DFT results

When O1-nickel dioxide is calculated with evGW0@r²SCAN, the calculated largest eigenvalue gap in the neighborhood of the Fermi level is 2.416 eV and the calculated E_gap (HOMO-LUMO) is 2.416 eV.
We ran hybrid DFT (HSE06) on oxygen-site sulfur in KTO (No. 221) (x_S = 8.33%) and found that its calculated largest eigenvalue gap in the neighborhood of the Fermi level is 3.157 eV and its calculated E_gap (HOMO-LUMO) is 3.157 eV. As measured, undoped KTaO3 (perovskite, Pm-3m) has a band gap of 3.6 eV.
When indium-site lead (site 3 of 3) in indium gallium aluminum nitride (In₄Ga₃AlN₈) (No. 35) (1 in every 8 substituted) is calculated with hybrid DFT (HSE06), the calculated largest eigenvalue gap in the neighborhood of the Fermi level is 1.204 eV and the calculated E_gap (HOMO-LUMO) is 0.000 eV.
When oxygen-site selenium (4-fold site) in lead(II,IV) oxide (No. 55) (1 in every 16 substituted) is calculated with r²SCAN+rVV10, the calculated largest eigenvalue gap in the neighborhood of the Fermi level is 1.256 eV and the calculated E_gap (HOMO-LUMO) is 1.256 eV. In the lab, undoped Pb3O4 (red lead, P42/mbc) shows a band gap of 2.14 eV.
We ran r²SCAN+D3(BJ) on nitrogen-site selenium in B1 yttrium mononitride (1 in every 27 substituted) and found that its calculated largest eigenvalue gap in the neighborhood of the Fermi level is 0.572 eV and its calculated E_gap (HOMO-LUMO) is 0.000 eV. Experiment gives undoped YN (Fm-3m) a band gap of 1.5 eV.
When N substituting for O (next to 1 Pd) in Sr2PdO4 (Pbam) (1 in 16) is calculated with r²SCAN+rVV10, the calculated largest eigenvalue gap in the neighborhood of the Fermi level is 0.372 eV and the calculated E_gap (HOMO-LUMO) is 0.372 eV.
We ran DD-r²SCANH on S substituting for O (site 2 of 3) in Ag6Mo2O7F3Cl (P3m1) (1 in 14) and found that its calculated largest eigenvalue gap in the neighborhood of the Fermi level is 3.005 eV and its calculated E_gap (HOMO-LUMO) is 3.005 eV.
When lithium-site rhodium (site 2 of 2) in hexagonal lithium peroxide (No. 194) (1 in every 16 substituted) is calculated with r²SCANh (remark: doubtful), the calculated largest eigenvalue gap in the neighborhood of the Fermi level is 1.282 eV and the net μ_spin per cell is 0.000 μ_B. As measured, undoped LiO (P63/mmc) has an optical gap of 3.0 eV (powder, 295 K, UV/Vis diffuse reflectance).
When oxygen-site hydrogen (site 2 of 3) in theta-aluminum oxide (1 in every 36 substituted) is calculated with hybrid DFT (HSE06) (remark: doubtful: a missing or small moment may come from starting with too little spin, or none), the calculated largest eigenvalue gap in the neighborhood of the Fermi level is 5.741 eV and the calculated E_gap (HOMO-LUMO) is 0.000 eV. Experiment gives undoped Al2O3 (θ, C2/m) a band gap of 7.4 eV.
We ran hybrid DFT (HSE06) on cadmium-site mercury (site 7 of 7) in Cd₇Se₅Te₂ (No. 160) (1 in every 21 substituted) and found that its calculated largest eigenvalue gap in the neighborhood of the Fermi level is 0.851 eV and its calculated E_gap (HOMO-LUMO) is 0.851 eV.
We ran rev-vdW-DF2 on magnesium lead sulfide (MgPb₆S₇) (No. 2) and found that its calculated largest eigenvalue gap in the neighborhood of the Fermi level is 0.723 eV and its calculated E_gap (HOMO-LUMO) is 0.723 eV.
We ran hybrid DFT (HSE06) on germanium-site lead in Sn₄GeSi₃ (No. 38) (1 in every 4 substituted) and found that its calculated largest eigenvalue gap in the neighborhood of the Fermi level is 0.428 eV and its calculated E_gap (HOMO-LUMO) is 0.428 eV.
When Li2TiF6 (P-31m) is calculated with M05-2X, the calculated largest eigenvalue gap in the neighborhood of the Fermi level is 11.00 eV and the calculated E_gap (HOMO-LUMO) is 11.00 eV.
When oxygen-site nitrogen (next to 2 H) in H₂FePO₅ (No. 15) (x_N = 10%) is calculated with B3LYP (remark: not the ground state), the calculated largest eigenvalue gap in the neighborhood of the Fermi level is 1.615 eV, the calculated E_gap (HOMO-LUMO) is 1.615 eV, the net μ_spin per cell is 9 μ_B and the maximum spin magnetic moment on a single atom is 3.974 μ_B.
When BaY2O4 (Fd-3m) is calculated with HISS, the calculated largest eigenvalue gap in the neighborhood of the Fermi level is 5.533 eV and the calculated E_gap (HOMO-LUMO) is 5.533 eV.
When rhodium-site iridium in RhTe₆I₃ (No. 167) (1 in every 4 substituted) is calculated with MN12-SX, the calculated largest eigenvalue gap in the neighborhood of the Fermi level is 1.544 eV and the calculated E_gap (HOMO-LUMO) is 1.544 eV.